First-principles data

- Pt$_5$RuGe$_2$Si (Pm), +2% biaxial strain in the (100) plane: PET-OMat-S (machine-learned potential) E$_{strain}$ 5.485 meV atom⁻¹, average in-plane stress (tensile positive) 2.574 GPa
- ordered Sn$_{0.5}$Ge$_{0.5}$Sb$_2$Se$_4$, two-dimensional (2D) nanosheet: GGA-PBEsol (remark: doubtful: the gap is so narrow that the bands may be inverted) directional harmonic mean hole mass ⟨1/m$_h$*⟩⁻¹ 0.872 mₑ
- WMoS4 (P-6m2), +2% biaxial strain in the (0001) plane, other dimensions held: PET-OMat-S+D3(BJ) (machine-learned potential) (remark: without LO-TO splitting) top zone-centre optical mode 454 cm-1
- TaWN2 (Imm2): PET-MAD-S 1.6 (machine-learned potential) average volume per atom 10.4 Å^3/atom
- PbSnSSe (R3m): GGA-PBE a-axis lattice constant 4.265 Å, lattice parameter c 21.00 Å, density 6.579 g/cm3, average nearest-neighbor distance ⟨d$_{NN}$⟩ 2.957 Å, minimum first-shell coordination distance d$_{min}$ of S 2.944 Å, distance from sulfur to the furthest atom in its first coordination sphere 3.016 Å
- YF$_3$ (yttrium fluoride) (Pm$\bar{3}$m): GGA-PBE average volume per atom 20.9 Å^3/atom [measured: YF3 (Pnma): volume = 11.95 Å³/atom (diffraction)]
- Ruddlesden-Popper strontium orthostannate (I4/mmm), -2% biaxial strain in the (001) plane: rigid-ion Morse (force field) average volume per atom 14.6 Å^3/atom
- NbMo$_2$HfS$_8$ (P$\bar{6}$m2): r²SCAN density of states within about 0.4 eV of the Fermi energy 0.271 states/eV per atom
- Tl$_3$AsSe$_2$S (Cm): LDA (remark: doubtful: the gap is so narrow that the bands may be inverted) directional harmonic mean hole mass ⟨1/m$_h$*⟩⁻¹ 0.280 mₑ
- ordered Ba$_{0.5}$Sr$_{0.5}$TiO$_3$ (P4/mmm): MACE-MPA-0 (machine-learned potential) average volume per atom 12.7 Å^3/atom
- α-quartz SiO2 (P3121), +2.25% biaxial strain in the (0001) plane: LDA calculated minimum direct band gap 5.822 eV [measured: unstrained SiO2 (P42/mnm): optical gap = 8.75 eV (single crystal, 290 K, optical absorption threshold)]
- ordered Ge$_{0.5}$Si$_{0.5}$N (P3m1): PBE+D3(BJ) electron band mass 0.51 mₑ
- HfTi5C3N3 (Cm), +3.6% biaxial strain in the (100) plane, other dimensions held: PET-MAD-S 1.6 (machine-learned potential) E$_{strain}$ 48.05 meV atom⁻¹, average in-plane stress (tensile positive) 18.67 GPa
- Ir$_2$GaAs (P$\bar{6}$m2): r²SCAN density of states within about 0.2 eV of the Fermi energy 0.359 states/eV per atom, Fermi velocity averaged over the Fermi surface 7.942 10⁵ m/s
- WC-type molybdenum phosphide: GGA-PBE ρλ figure of merit for basal-plane transport 12.76 10⁻¹⁶ Ω m², c-axis resistivity–mean free path product 9.062 10⁻¹⁶ Ω m²
- Nd2ZnTiO6 (P4/mmm), at 15 GPa: GGA-PBEsol magnetization M 0.63 μB/atom
- ordered Ge$_{0.25}$Si$_{0.75}$ (P2/m), -1% uniaxial strain along [100]: Tersoff (force field) softest optical mode frequency at q = 0 (negative if unstable) 134.6 cm-1
- SnGeO4 (F-43m): GGA-PBEsol electron band mass 0.29 mₑ
- Si2CGe (R3m), +1.5% uniaxial strain along [11-20]: GFN1-xTB (tight binding) average volume per atom 16.7 Å^3/atom
- BaZrNi$_{10}$ (P6/mmm), +2% biaxial strain in the (0001) plane, other dimensions held: GGA-PBE magnetization M 0.28 μB/atom
- PdIn (R$\bar{3}$m): r2SCAN+rVV10 density of states within about 0.2 eV of the Fermi energy 0.378 states/eV per atom, Fermi velocity averaged over the Fermi surface 8.713 10⁵ m/s
- MnP-type nickel monosilicide (Pnma), at 20 GPa: GGA-PBEsol a-axis lattice constant 4.942 Å, b-axis lattice constant 3.322 Å, lattice parameter c 5.251 Å, density 6.686 g/cm3, average nearest-neighbor distance ⟨d$_{NN}$⟩ 2.221 Å, minimum first-shell coordination distance d$_{min}$ of Si 2.221 Å [measured: NiSi (B31 (MnP type), Pnma) at ambient pressure: density = 5.86 g/cm³; NiSi (Pnma): a = 5.173, b = 3.338, c = 5.605 Å (diffraction, on the paper's own axes)]
- In2Al2AsPSb2 (Pmm2): PBE0 calculated minimum direct band gap 1.427 eV
- shandite-type Pd$_3$Pb$_2$S$_2$, +2% uniaxial strain along [11-20]: GGA-PBE average volume per atom 21.8 Å^3/atom
- CuPt-ordered In$_{0.5}$Ga$_{0.5}$Sb, -2.4% biaxial strain in the (0001) plane, other dimensions held: PBE+D3(BJ) calculated E$_g$ 0.00 eV [measured: unstrained In0.5Ga0.5Sb (alloy, F-43m): band gap = 0.34 eV]
- InAlO$_3$ (Pm$\bar{3}$m): LDA density of states within about 0.2 eV of the Fermi energy 0.258 states/eV per atom
- CuAu-I ordered InGaAs2 (P-4m2), -1.5% biaxial strain in the (001) plane: GGA-PBE perpendicular strain ε$_⊥$ along the (001) normal 1.409 %
- NbC (F-43m): LDA+SOC density of states within about 0.2 eV of the Fermi energy 0.496 states/eV per atom, Fermi velocity averaged over the Fermi surface 5.375 10⁵ m/s
- MoZrN$_2$ (P$\bar{6}$m2): LDA bulk elastic modulus 317 GPa
- TiCrN (P3m1): GGA-PBEsol softest optical mode frequency at q = 0 (negative if unstable) 232.7 cm-1
- Hg2STe (R3m): MACE-MPA-0 (machine-learned potential) (remark: without LO-TO splitting) top zone-centre optical mode 204 cm-1
- ordered W$_{0.5}$Mo$_{0.5}$N (P$\bar{3}$m1), +0.75% shear strain between [0001] and [1-100]: GGA-PBE density of states within about 0.2 eV of the Fermi energy 0.454 states/eV per atom, Fermi velocity averaged over the Fermi surface 7.182 10⁵ m/s, E$_{strain}$ 0.497 meV atom⁻¹, shear stress τ 2.078 GPa